Compound  Space group  System  Method  Remark  Result  measured
monoclinic HfO$_4$Ti  Cm, #8  -  DFT (PBE)  -  average volume per atom 13.1 Å^3/atom  -
monoclinic IPSn  Cm, #8  -  DFT (r2SCAN)  -  average volume per atom 32.1 Å^3/atom  -
trigonal CaFe$_2$Ge$_2$O$_8$  P$\bar{3}$, #147  -  DFT (r2SCAN)  -  maximum atom-resolved spin moment 4.040 μB  -
gray tin (Sn)  -  at 6 GPa  DFT (LDA)  -  average volume per atom 30.6 Å^3/atom  Sn (Fd-3m) at ambient pressure: volume 34.19 Å³/atom (diffraction)
Se$_3$TeW$_2$  -  nanosheet  PW91  -  computed direct band gap 1.410 eV  -
tetragonal Ba$_2$Co$_2$F$_2$OS$_2$  I4/mmm, #139  -  RPBE  -  mean density of states in a window of roughly ±0.2 eV centred on E$_F$ 0.376 states/eV per atom; spin polarization near E$_F$ -49.49 %; maximum atom-resolved spin moment 2.362 μB  -
rhombohedral Ga$_2$GeIn$_2$Te$_5$  R3m, #160  -0.5% equibiaxial strain in (0001)  DFT (PBEsol)  doubtful  total energy per atom referenced to zero strain 0.362 meV atom⁻¹  -
SnPbO3  Amm2  -  GW (G0W0@PBEsol)  -  computed E$_{gap}$ 2.87 eV  SnPbO3 (Fd-3m): band gap 2.8 eV (powder, UV-vis diffuse reflectance)